First-principles data

[PET-OMat-S (machine-learned potential)] Pt5PdSi3 [C2]: atomic volume = 15.7 A^3/atom
[DFT-PBEsol] Al3P2Sb [Imm2, #44]: atomic volume = 23.0 A^3/atom
[MACE-MPA-0 (machine-learned potential)] intermetallic CoFe [Cmme, #67]: atomic volume = 11.6 A^3/atom [experiment: CoFe (Pm-3m): volume 11.66 Å³/atom (diffraction)]
[DFT-PBE] potassium indium arsenide K6InAs3 [P21/m, #11]: atomic volume = 34.6 A^3/atom
[SevenNet-l3i5 (machine-learned potential)] cuprite-type Ag2O: atomic volume = 18.9 A^3/atom [experiment: volume 17.50 Å³/atom (diffraction)]
[AM05] Zr4CN3 [P2/m]: atomic volume = 12.1 A^3/atom
[DFT-PBE] zinc-blende GaN [F-43m, #216]: atomic volume = 11.8 A^3/atom [experiment: GaN (P63mc): volume 11.52 Å³/atom (diffraction)]
[DFT-PBEsol] Ba2Sr2Hf3ZrO12 [P4mm]: atomic volume = 14.2 A^3/atom
[DFT-PBEsol] stishovite (SiO2) [P42/mnm, #136]: atomic volume = 7.9 A^3/atom [experiment: volume 7.75 Å³/atom (diffraction)]
[DFT-r2SCAN] Bi2O2Te [I4/mmm, #139]: atomic volume = 20.4 A^3/atom
[MACE-MPA-0 (machine-learned potential)] Zr2O2TeS [P21, #4]: atomic volume = 16.8 A^3/atom
[SevenNet-l3i5 (machine-learned potential)] titanium molybdenum cobalt silicide Ti2MoCo2Si3 [Cmcm, #63]: atomic volume = 13.3 A^3/atom
[DFT-PBEsol] yttrium silver telluride YAgTe2 [P-421m, #113]: atomic volume = 28.0 A^3/atom
[MACE-MPA-0 (machine-learned potential)] protactinium sulfide PaS2 [Fm-3m, #225]: atomic volume = 23.1 A^3/atom
[MACE-MPA-0 (machine-learned potential)] Ga2Al2NP3 [Cm, #8]: atomic volume = 17.9 A^3/atom
[DFT-r2SCAN] intermetallic Ru2FePb [Fm-3m, #225]: atomic volume = 15.5 A^3/atom
[PET-OMat-S (machine-learned potential)] TbYZr2Ru4Cu4 [P3m1, #156]: atomic volume = 16.7 A^3/atom
[DFT-PBE] titanium silicide TiSi [Cmmm, #65]: atomic volume = 14.6 A^3/atom
[PBE+D3(BJ)] Sb8S6Te5Se [Pm, #6]: atomic volume = 27.6 A^3/atom
[DFT-r2SCAN] hcp Cu [P63/mmc]: atomic volume = 11.5 A^3/atom [experiment: Cu (Fm-3m): volume 11.83 Å³/atom (diffraction)]
[DFT-PBE] In5AsSb4 [I-4m2, #119]: atomic volume = 35.1 A^3/atom
[DFT (LDA)] intermetallic AuCu4 [R-3m, #166]: atomic volume = 12.3 A^3/atom
[SCC-DFTB (tight binding)] hcp Ag [P63/mmc]: atomic volume = 19.3 A^3/atom [experiment: volume 17.81 Å³/atom (diffraction)]
[DFT-PBEsol] InGaAsSb [P3m1]: atomic volume = 28.5 A^3/atom
[DFT-PBE] iron cobalt nickel boride Fe2CoNiB2 [Fmm2, #42]: atomic volume = 8.9 A^3/atom
[MACE-MPA-0 (machine-learned potential)] antifluorite Mg2Ge [Fm-3m, #225]: atomic volume = 21.7 A^3/atom
[SevenNet-l3i5 (machine-learned potential)] NbN [Fm-3m]: atomic volume = 11.0 A^3/atom [experiment: volume 10.57 Å³/atom (diffraction)]
[SevenNet-l3i5 (machine-learned potential)] vanadium niobium oxide VNbO4 [F222, #22]: atomic volume = 12.9 A^3/atom
[DFT-PBE] V2CN [P4/mmm, #123]: atomic volume = 8.9 A^3/atom
[DFT-r2SCAN] MgZnSiO4 [Imma]: atomic volume = 9.5 A^3/atom
[DFT-r2SCAN] thallium bismuth sulfide TlBiS2 [R-3m, #166]: atomic volume = 27.3 A^3/atom [experiment: volume 26.59 Å³/atom (295 K, diffraction)]
[PET-OMat-S (machine-learned potential)] intermetallic Fe4Co [I4/m, #87]: atomic volume = 11.5 A^3/atom